First-principles data

Experimentally, Sr2Ge (Pnma) has a volume of 33.67 Å³/atom (diffraction). cubic Sr2Ge in Fm-3m was studied in GGA-PBEsol, where its volume equals 36 Å³/atom.
Experiment gives SrCl2 (Fm-3m) a volume of 28.30 Å³/atom (diffraction). Within GGA-PBEsol, fluorite-type SrCl2 in Fm-3m is found to have a volume of 27 Å³/atom.
orthorhombic B4PAsSb2 in Pmm2 (4 GPa) was studied in LDA, where its volume equals 14 Å³/atom.
Within SevenNet-0 (machine-learned potential), trigonal Cd6S5Se in P31m is found to have a volume of 27 Å³/atom.
Within GAM, rhombohedral ordered AlP0.4Sb0.6 in R3m is found to have a volume of 26 Å³/atom.
tetragonal BaNbRhAs2 in I-4m2 was studied in GGA-PBEsol, where its volume equals 22 Å³/atom.
Within TM, NbMo2SiC4 in P3m1 is found to have a volume of 12 Å³/atom.
Within vdW-DF3-opt2, Sn4S5 in I4/m is found to have a volume of 24 Å³/atom.
TiAl in P63/mmc was studied in MS-B86bl, where its volume equals 17 Å³/atom.
cubic ScVF6 in Fm-3m was studied in PET-OMat-S (machine-learned potential), where its volume equals 16 Å³/atom.
tetragonal Co2HfSi2 in I4/mmm (biaxially strained by +3% in the (100) plane) was studied in BLYP, where its volume equals 14 Å³/atom.
In the lab, unstrained Cu2ZnSiS4 (Pmn21) shows a volume of 18.26 Å³/atom (296 K, diffraction). Within AM05, wurtz-stannite Cu2ZnSiS4 (uniaxially strained by +2.25% along [001]) is found to have a volume of 18 Å³/atom.